{"formula": "CaCuF5", "sg": "C2/c", "case": "oxygen-for-fluorine substitution (OF) (site 1 of 3), 10% O substitution", "xc": "HSE06", "remark": "not the ground state", "theoretical max. energy gap near EF [eV]": 4.334, "theoretical energy of the lowest unoccupied state relative to the highest occupied state [eV]": 2.573, "cell spin magnetic moment [Bohr magnetons]": 5, "largest local magnetic moment (spin contribution) [Bohr magnetons]": 1.297}
{"formula": "thortveitite-type Sc2Ge2O7", "sg": "C2/m", "case": "selenium-for-germanium substitution (SeGe), site fraction 1/8", "xc": "r²SCANh", "theoretical max. energy gap near EF [eV]": 4.801, "theoretical energy of the lowest unoccupied state relative to the highest occupied state [eV]": 4.801}
{"formula": "B-Ta2O5", "sg": "C2/c", "case": "In substituting for Ta, 1 in 8", "experiment": "undoped Ta2O5 (Amm2): band gap = 4.0 eV (powder, diffuse reflectance)", "xc": "PBE0", "remark": "doubtful", "theoretical max. energy gap near EF [eV]": 2.718}
{"formula": "Pt2SSe3", "case": "neutral S-on-Se antisite (site 6 of 6) in a sheet, 36-atom cell", "xc": "HSE06", "theoretical max. energy gap near EF [eV]": 2.084, "theoretical energy of the lowest unoccupied state relative to the highest occupied state [eV]": 2.084}